We ran PET-OMAD-S (machine-learned potential) on Ga3Al2P4Sb in R3m (remark: without LO-TO splitting) and found that its highest optical phonon frequency at Γ is 442 cm⁻¹.
When Al3Ir2PtTi3 in No. 189 is calculated with r2SCAN meta-GGA (remark: without LO-TO splitting), the highest optical phonon frequency at Γ is 386 cm⁻¹.
We ran DFT (PBEsol) on Al2PtYZn in No. 107 (remark: without LO-TO splitting) and found that its highest optical phonon frequency at Γ is 335 cm⁻¹.
We ran r2SCAN+rVV10 on lead(II) oxide in No. 62 (-1% (100) biaxial strain) (remark: without LO-TO splitting) and found that its highest optical phonon frequency at Γ is 531 cm⁻¹.
When Ge2Hf6Ni in No. 189 is calculated with PET-OMat-S (machine-learned potential) (remark: without LO-TO splitting), the highest optical phonon frequency at Γ is 221 cm⁻¹.
We ran PET-OMAD-S (machine-learned potential) on W5Mo4 in I4/mmm (remark: without LO-TO splitting) and found that its highest optical phonon frequency at Γ is 248 cm⁻¹.
When elpasolite AlCs2F6K is calculated with r2SCAN meta-GGA (remark: without LO-TO splitting), the highest optical phonon frequency at Γ is 566 cm⁻¹.
When Lu3RhNi2 in P4/mmm (on the lattice of Sc3RhNi2) is calculated with SevenNet-l3i5 (machine-learned potential) (remark: without LO-TO splitting), the highest optical phonon frequency at Γ is 164 cm⁻¹.
We ran HSE06 hybrid DFT on Fe2GaV in Fm-3m (-0.75% biaxial strain in the (001) plane) (remark: without LO-TO splitting) and found that its highest optical phonon frequency at Γ is 339 cm⁻¹.
We ran HISS on Al2AsB2N3 in No. 35 (remark: without LO-TO splitting) and found that its highest optical phonon frequency at Γ is 977 cm⁻¹.
When CoW in No. 221 is calculated with DFT (PBEsol) (remark: not the ground state; without LO-TO splitting), the highest optical phonon frequency at Γ is 135 cm⁻¹.
We ran rVV10 on MoSe3Te3Zr2 in No. 8 (remark: not the ground state; without LO-TO splitting) and found that its highest optical phonon frequency at Γ is 228 cm⁻¹.
In the lab, MgGa2O4 (alloy, Fd-3m) shows a highest zone-centre phonon of 752.2 cm⁻¹ (Raman). When magnesium gallate in No. 63 is calculated with MACE-MPA-0 (machine-learned potential) (remark: without LO-TO splitting), the highest optical phonon frequency at Γ is 663 cm⁻¹.
When ordered Sn0.5Ge2.5Pb2 in No. 160 is calculated with DFT (PBEsol) (remark: without LO-TO splitting), the highest optical phonon frequency at Γ is 210 cm⁻¹.
We ran r2SCAN meta-GGA on cubic BaO3Os (remark: without LO-TO splitting) and found that its highest optical phonon frequency at Γ is 554 cm⁻¹.
When AsLaPt in No. 109 (-1.5% (110) biaxial strain) is calculated with r2SCAN meta-GGA (remark: without LO-TO splitting), the highest optical phonon frequency at Γ is 239 cm⁻¹.
When AlCu3S4 in No. 121 (+1.5% strain applied along the [001] axis) is calculated with PET-MAD-S 1.6 (machine-learned potential) (remark: without LO-TO splitting), the highest optical phonon frequency at Γ is 427 cm⁻¹.
When Ga2S2Se in No. 9 (-3% biaxial (001) strain at constant perpendicular cell length) is calculated with Hartree-Fock (remark: without LO-TO splitting), the highest optical phonon frequency at Γ is 436 cm⁻¹.
When GeS4Sc2 in No. 160 is calculated with r2SCAN+rVV10 (remark: without LO-TO splitting), the highest optical phonon frequency at Γ is 375 cm⁻¹.
We ran r2SCAN meta-GGA on Bi2CaZr in No. 166 (+2.4% strain applied along the [1-100] axis) (remark: without LO-TO splitting) and found that its highest optical phonon frequency at Γ is 180 cm⁻¹.
When Cs2CaCdBr6 in Fm-3m is calculated with PET-MAD-S 1.6 (machine-learned potential) (remark: without LO-TO splitting), the highest optical phonon frequency at Γ is 202 cm⁻¹.
When ordered Cd0.25Zn0.75Se0.75Te0.25 in No. 156 (-0.75% strain applied along the [11-20] axis) is calculated with r2SCAN meta-GGA (remark: without LO-TO splitting), the highest optical phonon frequency at Γ is 226 cm⁻¹.
Experimentally, MgSO4 (Pnma) has a highest zone-centre phonon of 1256 cm⁻¹ (powder, Raman spectroscopy). When MgSO4 in I-4 is calculated with HSE06 hybrid DFT (remark: without LO-TO splitting), the highest optical phonon frequency at Γ is 1182 cm⁻¹.
When Br3H4NSn in No. 146 is calculated with HSE06 hybrid DFT (remark: without LO-TO splitting), the highest optical phonon frequency at Γ is 3457 cm⁻¹.